DFT results

r2SCAN+SOC predicts that WMoIrRh in Pmmm has a volume of 15 Å³/atom.

SCAN+rVV10 gives TiPtSi in F-43m a volume of 16 Å³/atom.

r2SCAN+D4 predicts that In3N2P in P3m1 (+1% uniaxial strain along [11-20]) has a volume of 18 Å³/atom.

GGA-PBEsol predicts that Ru3TiAl2 in P-3m1 has a volume of 13 Å³/atom.

r²SCAN predicts that Lu2Zr2S7 in Fd-3m has a volume of 23 Å³/atom.

GGA-PBEsol predicts that Ge5C3 in Cm (-1% biaxial strain in the (001) plane) has a volume of 14 Å³/atom.

r2SCAN+rVV10 gives AlB2N3 in Cm (at 10 GPa) a volume of 8 Å³/atom.

GGA-PBEsol gives ZrSn2Ga in I4/mmm a volume of 21 Å³/atom.

GGA-PBEsol gives CaTi2O5 in Pmmn a volume of 13 Å³/atom.

rigid-ion Morse (force field) predicts that MgZnO2 in P-3m1 has a volume of 9 Å³/atom.

SG4 gives PtAl in P2/m a volume of 14 Å³/atom.

GGA-PBEsol predicts that Mg2Cd4S3Se3 in P3m1 (at 4.5 GPa) has a volume of 24 Å³/atom.

SevenNet-0 (machine-learned potential) predicts that aluminum(III) oxide (Al2O3) in Pbcn has a volume of 9 Å³/atom. As measured, Al2O3 (R-3c) has a volume of 8.50 Å³/atom (diffraction).

B3PW91 gives Na4BaP2 in R-3m a volume of 26 Å³/atom.

SCAN gives TaV4Mo3 in P4/mmm a volume of 14 Å³/atom.

r²SCAN gives Sc6O in P-31m (-3% uniaxial strain along [0001]) a volume of 21 Å³/atom.